C28H30O2S2 (P-1): calculated and measured properties

### Volume
| source | value | notes |
|---|---|---|
| rVV10 | 9.194 Å³/atom | calculated |
| r2SCAN+rVV10 | 9.18 Å³/atom | calculated |
| HSE06+D3 | 9.495 Å³/atom | calculated |
| PET-MAD-S 1.6+D3(BJ) (machine-learned potential) | 9.45 Å³/atom | calculated |
| r2SCAN+D3(BJ) | 9.249 Å³/atom | calculated |
| PET-OMat-S+D3(BJ) (machine-learned potential) | 9.198 Å³/atom | calculated |
| experiment | 9.95 Å³/atom | 293 K, diffraction |